First-principles data

| formula | symmetry | system | functional | remark | volume [Å3/atom] | experiment |
|---|---|---|---|---|---|---|
| gamma′-TaCo3 | - | - | vdW-DF3-opt1 | - | 11.6 | volume = 12.36 Å³/atom (diffraction) |
| tetragonal AuInS2 | P4_2/m | - | DFT-r2SCAN | - | 29.8 | - |
| Sb2S2Se | R-3m | - | rVV10 | - | 26.2 | - |
| cubic Ti3Ag | Pm-3n | biaxially strained by -3% in the (001) plane | PET-OMat-S (machine-learned potential) | - | 16.3 | unstrained Ti3Ag (P4/mmm): volume = 17.31 Å³/atom (diffraction) |
| chalcopyrite MgGeP2 | - | at 1.5 GPa | Hartree-Fock+SOC | - | 22.4 | - |
| trigonal LaYGa2Si2 | P-3m1 | - | PET-OMat-S (machine-learned potential) | - | 21.4 | - |
| orthorhombic Sr2SnO4 | Pbam | - | PBEsol+D3 | - | 14.7 | - |
| hexagonal WTi2C2Si | P6_3/mmc | - | DFT-r2SCAN | - | 12.0 | - |
| cubic CsGeBr3 | - | - | B3LYP | - | 36.8 | - |
| TiPtNi2 | Cmcm | - | SOGGA11 | - | 13.5 | - |
| BiAgSeS | P3m1 | - | DFT-PBEsol | - | 25.2 | - |
| tetragonal LaAuGa6 | P4/mmm | at 20 GPa | r2SCAN+SOC | - | 16.7 | - |
| trigonal AlB2P3 | P3m1 | - | DFT-HSE06 | - | 14.3 | - |
| tetragonal BaZn2InSn | I-4m2 | - | PET-MAD-S 1.6 (machine-learned potential) | - | 25.2 | - |
| triclinic InGaSeTe | P1 | - | SCAN+rVV10 | - | 29.3 | - |
| trigonal In3AlGa2Sb6 | P31m | - | AM05 | - | 31.9 | - |
| orthorhombic Hg4CdSe4Te | Imm2 | - | r2SCAN+rVV10 | - | 30.0 | - |
| AuCrS2 | R-3m | +1% biaxial strain in the (10-10) plane | r2SCAN50 | - | 19.6 | unstrained AuCrS2 (R3m): volume = 18.78 Å³/atom (diffraction) |
| rhombohedral LiAuH2 | R-3m | - | PET-MAD-S 1.6 (machine-learned potential) | - | 10.6 | - |
| cubic ZnRh2In | Fm-3m | - | DFT-r2SCAN | - | 14.9 | - |
| tetragonal In2AlGaS4 | I-42m | - | DFT (LDA) | - | 21.3 | - |
| tetragonal LiCuInAlSe4 | I-4 | - | vdW-DF3-opt2 | - | 23.7 | - |
| GaSc3N3As | P3m1 | - | PET-OMAD-S (machine-learned potential) | doubtful: it relaxed to a cell whose proportions differ from the given one's by over 8% | 15.6 | - |
| trigonal CdHg5Te6 | P3m1 | +1.6% strain applied along the [0001] axis | Stillinger-Weber (force field) | - | 34.0 | - |